Formula & Space group & Case & experiment & Functional & Remark & Highest zone-center phonon frequency [cm⁻¹] \\
\hline
AgAuSc$_{2}$O$_{4}$ & P-6m2, no. 187 & - & - & PBEsol & without LO-TO splitting & 681 \\
Ba1 Hf2 O6 Sr1 & P4/mmm & +1.6% biaxial strain in the (110) plane & - & CHGNet 0.3.0 (machine-learned potential) & without LO-TO splitting & 667 \\
NaCl-type CsCl & - & at 3 GPa & CsCl (Pm-3m): highest zone-centre phonon = 101 cm⁻¹ (film, far-infrared transmission) & LAK & without LO-TO splitting & 148 \\
ZnHfP$_{2}$ & R3m, no. 160 & at 4 GPa & - & PET-MAD-S 1.6 (machine-learned potential) & without LO-TO splitting & 380 \\
SrGeN$_{2}$ & P4/nmm, no. 129 & - & - & AM05 & without LO-TO splitting & 731 \\
RbN$_{2}$ & I4/mmm, no. 139 & (100) biaxial strain, ε = -0.75% & - & PET-OMat-S (machine-learned potential) & without LO-TO splitting & 1949 \\
Al$_{2}$NP & P-4m2, no. 115 & - & - & LDA & without LO-TO splitting & 546 \\
MgPb$_{4}$S$_{3}$Se$_{2}$ & Cm, no. 8 & - & - & PET-OMAD-S (machine-learned potential) & without LO-TO splitting & 224 \\